{"formula": "cubic ordered ZnTe0.25Se0.75", "sg": "P-43m", "xc": "HSEsol", "formation energy [eV per atom]": -0.77}
{"formula": "tetragonal Fe8Pt", "sg": "I4/mmm", "case": "(109)-oriented surface", "xc": "r2SCAN", "work function [eV]": 4.87}
{"formula": "tetragonal Ba2AgScO4", "sg": "P4/mmm", "xc": "DD-r2SCANH with spin-orbit coupling", "calculated band gap [eV]": 3.84}
{"formula": "hexagonal calcium zinc oxysulfide", "sg": "P6_3mc", "xc": "r2SCAN", "bulk modulus [GPa]": 78}
{"formula": "rhombohedral ScAl2CON", "sg": "R3m", "xc": "HSE06", "calculated least direct gap [eV]": 3.35}
{"formula": "wurtzite cadmium telluride", "xc": "r2SCAN", "net magnetic moment [μB per atom]": 0.00}
{"formula": "triclinic Mn5W(PO4)6", "sg": "P1", "xc": "r2SCAN+U", "remark": "the magnetic order is undecided", "largest atomic moment [μB]": 4.28, "magnetisation [T]": 0.33, "lead of parallel spins over the best other order [meV per magnetic atom]": -1}
{"formula": "monoclinic NiVO4", "sg": "C2/c", "xc": "r2SCAN", "volume [Å³ per atom]": 11.0}
{"formula": "TiSnSb", "sg": "Fddd", "xc": "r2SCAN", "remark": "with spin-orbit coupling", "energy above competing phases [meV/atom]": 51}
{"formula": "hexagonal PrRhIn", "sg": "P-62m", "xc": "r2SCAN", "remark": "4f moments left out", "net magnetic moment [μB per atom]": 0.00}
{"formula": "rhombohedral ordered Hg0.5Cd0.5Te0.5S0.5", "sg": "R3m", "xc": "r2SCAN+rVV10", "density [g/cm³]": 6.60, "energy above competing phases [meV/atom]": 85, "cohesive energy [eV/atom]": 2.30}
{"formula": "tetragonal PdAu3", "sg": "I4/mmm", "case": "compare: elements", "xc": "PBEsol", "volume in PBEsol [Å³ per atom]": 16.32, "formation energy in PBEsol [eV per atom]": -0.083, "observed": "PdAu3 (alloy, Fm-3m): formation enthalpy = -32 kJ/mol (298 K, direct reaction calorimetry)"}